compound	symmetry	system	functional	remark	result	expt.
Ba4AgAuO6	Cmcm	at 10 GPa	PET-OMAD-S (machine-learned potential)	-	V/N 16.1 Å³ per atom	Ba4AgAuO6 (Cmcm) at ambient pressure: volume = 18.22 Å³/atom (diffraction)
tetragonal FeNi9Li2	P4/mmm	-	PET-OMat-S (machine-learned potential)	-	minimum optical phonon frequency ω_min at the Γ point (imaginary modes negative) 105.1 cm-1	-
trigonal PbHg2Te3	P-3m1	at 2 GPa	PBEsol+D3(BJ)	-	D(E) averaged from about 0.2 eV below to about 0.2 eV above EF 0.324 states/eV per atom	-
trigonal WV3S2Se6	P3m1	-	PBEsol+DMFT	-	calculated energy band gap 0.00 eV	-
trigonal Fe8CoNi	P3m1	-	r2SCAN meta-GGA	-	V/N 11.8 Å³ per atom	-
MnFe2Pt2Pd5	P4/mmm	-	MACE-MPA-0 (machine-learned potential)	-	elastic constant C44 91.61 GPa; Hill-averaged Poisson ratio 0.334; aggregate compressional wave velocity VP 4.724 km s⁻¹; speed of sound (shear waves, polycrystal) 2.357 km s⁻¹; θD^el 320.7 K	-
Heusler MnFe2Si	-	-1% biaxial strain in the (001) plane	HSE06 hybrid DFT	-	D(E) averaged from about 0.2 eV below to about 0.2 eV above EF 0.593 states/eV per atom; electron spin polarization in an energy window around EF -46.53 %; max. atomic spin moment ms 2.963 μ_B	-
hexagonal CaMnPH	P63mc	-	WC	not the ground state	D(E) averaged from about 0.2 eV below to about 0.2 eV above EF 0.455 states/eV per atom; electron spin polarization in an energy window around EF 3.78 %; max. atomic spin moment ms 3.323 μ_B	-
C4H6N6Se3	C2/c	-	HSE06+D3	-	V/N 12.9 Å³ per atom	-
rhombohedral Na3VSSe3	R3m	on the lattice of Ag3VSSe3	HSE06 hybrid DFT	-	calculated min. direct gap 2.778 eV	-
monoclinic La2SiO5	C2/c	-1.5% biaxial strain in the (001) plane	DFT (PBEsol)	-	total (electronic + ionic) dielectric constant 13.8	-
Sn4H8N2S2	C2/c	-1% biaxial strain in the (001) plane	r2SCAN+rVV10	-	V/N 16.1 Å³ per atom	-